Computed values

* CsBa₂PuO₅ in Immm: r2SCAN+U net spin moment 0.00 μB per atom
* FePd₄PtP in P4/mmm: DFT-r2SCAN net spin moment 0.00 μB per atom
* Ni6GaGe in P4/mmm: DFT-r2SCAN net spin moment 0.17 μB per atom
* Rb2TcI6 in Fm-3m: r2SCAN+rVV10 net spin moment 0.00 μB per atom
* GdBO3 in C2/c: DFT-r2SCAN net spin moment 0.00 μB per atom; vs experiment: saturation moment per atom = 1.32 μB (powder, 2 K, magnetisation saturated in 9 T)
* V₁₂O₂₉ in P-1: r2SCAN+U net spin moment 0.05 μB per atom
* C₁₂H₁₄MnN₄O₁₄ in P-1: r2SCAN+U+rVV10 net spin moment 0.11 μB per atom
* Rb₃ScCr₂S₆ in C2/m: DFT-r2SCAN net spin moment 0.50 μB per atom
* Rb₂Ni₂ZrSe₄ in P-1: DFT-r2SCAN net spin moment 0.00 μB per atom
* CoZn₂ in Cmcm: DFT-r2SCAN net spin moment 0.00 μB per atom
* Rb₃PaPu₂Te₆ in C2/m: r2SCAN+rVV10 net spin moment 1.00 μB per atom
* Ti₆Pd₅Ge in Cmmm: DFT-r2SCAN net spin moment 0.00 μB per atom
* Ni5Ir3 in Cmmm: DFT-r2SCAN net spin moment 0.34 μB per atom
* NiPt₅ in Cmmm: DFT-r2SCAN net spin moment 0.36 μB per atom
* Pa₂AmO₇ in R-3m: DFT-r2SCAN net spin moment 0.00 μB per atom
* Hg₃ReF₆ in C2/m: r2SCAN+rVV10 net spin moment 0.20 μB per atom
* Sr₂CoOsO₆ in P-1: r2SCAN+U net spin moment 0.00 μB per atom
* La2MnNi9 in P4/mmm: DFT-r2SCAN net spin moment 0.52 μB per atom
* Ra₂VBr₆ in P2₁/c: r2SCAN+U+rVV10 net spin moment 0.00 μB per atom
* Pd₁₂Au₃Al in P4/mmm: DFT-r2SCAN net spin moment 0.03 μB per atom
* La₃ScSb₂ in Immm: r2SCAN+rVV10 net spin moment 0.50 μB per atom
* MgV2O2(BO3) in Pbam: r2SCAN+U net spin moment 0.00 μB per atom
* LiEuSiO₄ in P2₁/c: DFT-r2SCAN net spin moment 0.86 μB per atom
* Y3Co6Sn5 in Immm: DFT-r2SCAN net spin moment 0.00 μB per atom